Calculated properties

SrVO3 (P21/m), Nb substituting for V, 1 in 6 | DFT-HSE06 | calculated gap between the highest occupied and lowest unoccupied levels: 1.621 eV | net magnetic moment of the simulation cell (spin only): 6 μB | largest single-site spin moment (m_max): 1.536 μB
In4S3Se3 (C2) | vdW-DF-cx | calculated gap between the highest occupied and lowest unoccupied levels: 0.000 eV
Mo2S2SeTe (R3m), P substituting for S (site 2 of 2), 25% P | r2SCAN+rVV10 | calculated gap between the highest occupied and lowest unoccupied levels: 0.000 eV
CrAsSe (Pca21), neutral Cr vacancy, 24-atom cell | DFT-PBEsol | calculated gap between the highest occupied and lowest unoccupied levels: 0.114 eV
Ta2Nb5MoAsP7 (Cm), close pair | optB86b-vdW | calculated gap between the highest occupied and lowest unoccupied levels: 0.000 eV
Mg3Cd3Zn2Se8 (P-4), Sb substituting for Cd (site 2 of 2), 1 in 6 | DFT-HSE06 | calculated gap between the highest occupied and lowest unoccupied levels: 0.000 eV
ordered Hf0.5Ti0.5B2 (No. 119) | MS-PBEl | calculated gap between the highest occupied and lowest unoccupied levels: 0.000 eV
AsP2Rb2 (No. 69), neutral phosphorus vacancy defect (v_P), 30-atom cell | DFT-r2SCAN | calculated gap between the highest occupied and lowest unoccupied levels: 0.266 eV
HfS8SnZr2 (No. 156), substitutional antimony on the sulfur site (Sb_S) (site 1 of 8), 1 in 24 | HSE06+D3(BJ) | calculated gap between the highest occupied and lowest unoccupied levels: 0.000 eV
YC3O6H3 (No. 160), neutral hydrogen vacancy defect (v_H), 26-atom cell | DFT-PBEsol | calculated gap between the highest occupied and lowest unoccupied levels: 1.367 eV
BGe2Si7Sn2 (No. 1), close pair | DFT-r2SCAN | calculated gap between the highest occupied and lowest unoccupied levels: 0.000 eV
AsGa4N2P (No. 38), substitutional silicon on the arsenic site (Si_As), 1 in 6 | DFT-PBEsol | calculated gap between the highest occupied and lowest unoccupied levels: 0.000 eV
Bi2KRbSn2 (No. 156) | WC | calculated gap between the highest occupied and lowest unoccupied levels: 0.148 eV
B3Si (No. 74), substitutional iron on the silicon site (Fe_Si) (site 1 of 2), 1 in 8 | GW (G₀W₀@r2SCAN) | calculated gap between the highest occupied and lowest unoccupied levels: 0.083 eV
AsIn3PSb (No. 6), neutral phosphorus-on-arsenic antisite defect (P_As) (site 2 of 2), 24-atom cell | DFT-HSE06 | calculated gap between the highest occupied and lowest unoccupied levels: 0.143 eV
Al2Ru (No. 139), substitutional palladium on the aluminum site (Pd_Al), 10% Pd | SOGGA | calculated gap between the highest occupied and lowest unoccupied levels: 0.000 eV
Ag2HgSnS4 (Pmn21) | PBEsol+D3(BJ) | calculated gap between the highest occupied and lowest unoccupied levels: 0.030 eV
Fr2MgS2 (No. 72), neutral francium vacancy defect (v_Fr), 30-atom cell | r2SCAN0 | calculated gap between the highest occupied and lowest unoccupied levels: 0.000 eV
In6AlSb7 (I-4m2), neutral Sb vacancy (site 4 of 4), 28-atom cell | DFT-HSE06 | calculated gap between the highest occupied and lowest unoccupied levels: 0.000 eV
stannite copper zinc germanium selenide | DFT-PBEsol | calculated gap between the highest occupied and lowest unoccupied levels: 0.000 eV | calculated largest energy gap near the Fermi level: 0.248 eV [lab value: Cu2ZnGeSe4 (I-4): band gap = 1.38 eV (powder, diffuse reflectance)]
GeSi2 (No. 53), substitutional boron on the silicon site (B_Si) (next to 4 Si), 1 in 16 | mBJ (remark: doubtful) | calculated gap between the highest occupied and lowest unoccupied levels: 0.000 eV
CuN3C3H4Cl (No. 2), neutral native carbon interstitial (C_i), 24-atom cell | r2SCAN0 | calculated gap between the highest occupied and lowest unoccupied levels: 2.893 eV | net magnetic moment of the simulation cell (spin only): 2 μB
GaAl4P4Sb (Cm) | PBEsol+D3(BJ) | calculated gap between the highest occupied and lowest unoccupied levels: 0.000 eV
MgO (Fm-3m), Rh substituting for Mg, 1 in 27 | DD-r2SCANH | calculated gap between the highest occupied and lowest unoccupied levels: 4.809 eV | net magnetic moment of the simulation cell (spin only): 1 μB | largest single-site spin moment (m_max): 0.778 μB